Calculations on CTe₃O (#8) with DFT (LDA) yield an electronic density of states near the Fermi level (within about 0.2 eV) of 0.316 states/eV per atom. Calculations on CaBaF₂I₂ (#160) with DFT-PBEsol yield a ΔH_f of -2.81 eV/atom. With PET-OMat-S (machine-learned potential), we obtain for beta-nickel monoaluminide an energy per atom referenced to the Amm2 structure of -183.6 meV atom⁻¹. With SevenNet-l3i5 (machine-learned potential), we obtain for InBTeF₄ (#216) a volume per atom of 18.2 Å³ per atom. Calculations on molybdenum ditelluride (MoTe₂) (#205) with DFT (LDA) yield a computed bandgap of 0.00 eV. When MoTe2 (2H, P63/mmc) is measured, the band gap is 1.0 eV. With r²SCAN+rVV10, we obtain for ZnMgSi₂N₄ (#7) (at a pressure of 10 GPa) an electron band mass of 0.37 m0. Calculations on Ru5Pt (Pmmn) (-0.75% biaxial strain in the (001) plane) with MACE-MPA-0 (machine-learned potential) yield a volume per atom of 13.9 Å³ per atom. Calculations on Ge₄Sn (#119) with PET-MAD-S 1.6 (machine-learned potential) yield a volume per atom of 25.4 Å³ per atom. Calculations on Zr₃Mg (#221) with DFT-PBEsol yield an electronic density of states near the Fermi level (within about 0.2 eV) of 1.043 states/eV per atom, a mean Fermi velocity ⟨v_F⟩ of 2.618 10⁵ m/s, a modulus of rigidity (Hill average) of 43.87 GPa, a modulus of elasticity (Hill average) of 112.3 GPa, an elastic modulus C11 of 126.3 GPa and an elastic modulus C12 of 64.86 GPa. Calculations on willemite-II silicon nitride (#220) (at a pressure of 2 GPa) with DFT-PBEsol (remark: without LO-TO splitting) yield an ω_max(Γ) of 931 1/cm. In experiments on Si3N4 (beta, P63/m) at ambient pressure, the highest zone-centre phonon is 1045 cm⁻¹ (ceramic, 300 K, micro-Raman). Calculations on CrNbP₈ (#5) with PET-OMat-S (machine-learned potential) yield a modulus of rigidity (Hill average) of 71.20 GPa and a modulus of elasticity (Hill average) of 176.4 GPa. Calculations on MgO (Fm-3m) with rigid-ion Morse (force field) yield an energy per atom referenced to the P42/mnm structure of -166.4 meV atom⁻¹.